Formula; Symmetry; System; Theory; Remark; Result; lab value
Ta2Au2C; R-3m; -; GGA-PBEsol; -; atomic volume 15 Å3/atom; -
MgBe3Te4; P-43m; -; HSE; -; calculated direct band gap 2.791 eV; -
Nb2TiMo; P4/mmm; -0.5% uniaxial strain along [001]; DFT-LDA; -; "DOS near EF (about ±0.2 eV) 1.393 states/eV per atom; mean Fermi velocity ⟨vF⟩ 3.859 10⁵ m/s"; -
SnMoTe4; Cm; -; r²SCAN; -; DOS near EF (about ±0.2 eV) 0.523 states/eV per atom; -
Hf4CrC2N3; I4mm; -; MACE-MPA-0 (machine-learned potential); not the ground state; formation energy -1.2 eV per atom; -
PtCo2CuAl4; R-3m; -; RPA@r2SCAN; -; formation energy -0.5 eV per atom; -
Ni8CuAu3; P-6m2; at 6 GPa; GGA-PBEsol; -; atomic volume 12 Å3/atom; -
C24H22N2O4; P-1; at 1.5 GPa; rVV10; without LO-TO splitting; highest optical phonon frequency at Γ 3168 cm-1; -
BaPbAu2As2; P-3m1; +0.8% biaxial strain in the (11-20) plane; HSE; -; calculated energy gap 0.0 eV; -
Sb4AlN3As2; Cm; -; r²SCAN; -; atomic volume 21 Å3/atom; -
ilmenite-type LiNbO3; R-3; -; DFT-LDA; doubtful: it includes the strain energy of another functional's geometry; formation energy -2.9 eV per atom; LiNbO3 (hexagonal, R3c): formation enthalpy -1365.2 kJ/mol, or -2.8299 eV/atom (298 K)
C6H11AuCl2S3; P2_12_12_1; -; optB88-vdW; -; atomic volume 12 Å3/atom; volume 12.47 Å³/atom (173 K, diffraction)